MnCN2 (R-3m) / r²SCAN / largest atomic moment: 4.19 μB / magnetisation: 0.00 T / lead of parallel spins over the best other order: -65 meV per magnetic atom
B1 H4 K1 (No. 137) / r²SCAN / volume: 12.0 Å³ per atom [experiment: volume 12.01 Å³/atom (diffraction)]
Hf5 N1 Sn3 (No. 193) / PBEsol / volume: 18.7 Å³ per atom
Sb2 Sr1 Zn1 (No. 139) / r²SCAN / density: 5.88 g/cm³ / energy above competing phases: 5 meV/atom / cohesive energy: 2.77 eV/atom / states at Fermi level: 0.13 per eV per atom
LaAuAs2 (Fmm2) / r²SCAN / net moment: 0.00 μB per atom
F6 K1 Pd1 V1 (No. 146) / r2SCAN+U / density: 3.79 g/cm³ / energy above competing phases: 98 meV/atom
As1 Fe1 Li1 (No. 129) / r²SCAN / density: 4.84 g/cm³ / cohesive energy: 3.53 eV/atom / states at Fermi level: 0.08 per eV per atom
Mo1 Na1 O6 Si2 (No. 15) / r²SCAN / net moment: 0.30 μB per atom